Simulation summary

According to DFT (r2SCAN), Ir₉LaY₂ (R3̄m) has an E_form of -0.64 eV per atom.

At the r2SCAN+U level, orthorhombic LaFeO3 (Pnma) shows a density ρ of 6.60 g/cm3 and a decomposition energy (negative if stable) of -81 meV atom⁻¹. Experiment gives LaFeO3 (Pnma) a density of 6.656 g/cm³ (orthorhombic perovskite, Pbnm setting, X-ray density).

At the GW (G0W0@r2SCAN) level, potassium thioantimonate (I4̄3m) shows a calculated electronic band gap of 4.28 eV.

At the DFT (r2SCAN) level, CuS₂Sc (P3m1) shows a density ρ of 3.96 g/cm3, a decomposition energy (negative if stable) of -30 meV atom⁻¹ and a cohesive energy of the solid of 4.95 eV per atom.

At the a Pourbaix diagram (r2SCAN, with tabulated energies of ions and oxides) level, W2NiBe2Si (C2/m) (pH: 7) shows a Pourbaix decomposition energy at pH 7 and 1.23 V of 6.23 eV per atom, a proportion of atoms other than O and H forming aqueous or gaseous species at 1.23 V and pH 7 of 50 % and a V(O-containing solid products)/V(parent) at pH 7, E = 1.23 V of 1.1.

According to DFT (r2SCAN), Mn₃NaO₆ (P1) (remark: the magnetic order is undecided) has a largest local moment of 3.86 Bohr magnetons, a μ0M of 0.52 T and an energy advantage of parallel spin alignment over the best alternative arrangement of -32.5 meV per magnetic atom.

At the DFT (r2SCAN) level, SrAc2O4 (I-42d) shows a net magnetic moment μ of 0.00 μB per atom.

At the DFT-PBE level, Co₆MgSi₆ (P6/mmm) shows a net magnetic moment μ of 0.00 μB per atom.